Simulation summary

SnHfS2Se2 in P2/m / PBE+D3(BJ) / density: 6.080 g/cm³ / mean distance to the nearest neighbour: 2.603 Å / lattice constant a: 5.949 Å / lattice constant b: 3.693 Å / lattice constant c: 6.456 Å / β of the conventional cell: 91.60 °
cubic NiO / PBE+U (remark: not the ground state) / bulk modulus: 182 GPa; vs experimental value: bulk modulus 199 GPa (halite, static compression)
RhPd in R-3m, ε_biax = +2.25% in the (0001) plane / PBEsol (remark: doubtful) / energy relative to the unstrained cell: 18.48 meV/atom
NaLaRu2O6 in Imm2 / PBEsol / net magnetic moment: 0.24 μB/atom
NaBiF2Br2 in P4mm, at the lattice parameters of NaBiF2Cl2 / PBE+D3 / calculated band gap: 1.90 eV
CdCl2 in R-3m, +3% biaxial strain in (0001), no Poisson relaxation / HSE06@PBE / calculated smallest direct gap: 4.657 eV; vs experimental value: unstrained CdCl2 (R-3m): band gap 6.4 eV (single crystal, near-normal-incidence reflectance)
MnGeO3 ilmenite, ε_[0001] = -3.6%, uniaxial / r2SCAN (remark: doubtful) / energy relative to the unstrained cell: 9.255 meV/atom
zincblende SiC / LDA (remark: doubtful: it includes the strain energy of another functional's geometry) / energy relative to the P-6m2 structure: -572.6 meV/atom
Hg2HfSe4 in I-4 / RPBE / mean electron effective mass: 0.48 m_e
HfW2N3 in P-3m1 / PBEsol / formation energy: -0.63 eV/atom
NbMoO5 in Amm2 / PBEsol (remark: doubtful: it includes the strain energy of another functional's geometry) / formation energy: -2.35 eV/atom
LiSrV2O6 in Cmmm / r2SCAN / net magnetic moment: 0.10 μB/atom
Ga2NP in P3m1 / PBE / volume: 16.1 Å³/atom
R-Nb2O5, ε_biax = -2% in the (001) plane / PBE (remark: doubtful: the pseudopotential, basis or grid may have caused an error) / lattice constant a: 12.64 Å / lattice constant b: 3.758 Å / lattice constant c: 4.112 Å / density: 4.519 g/cm³ / mean distance to the nearest neighbour: 1.830 Å / shortest distance from Nb to its first shell of neighbours: 1.746 Å; vs experimental value: unstrained Nb2O5 (phase not stated): density 4.55 g/cm³
ordered SnS1.75Se0.25 in R3m / PBE (remark: doubtful) / mean electronic relative permittivity: 7.352 / long-wavelength refractive index (mean over directions): 2.711
ordered BaZr0.5Ti0.5O3 in P4/mmm, ε_biax = -1.5% in the (110) plane / rigid-ion Morse (force field) / energy relative to the unstrained cell: 6.099 meV/atom / mean in-plane stress, positive in tension: -4.887 GPa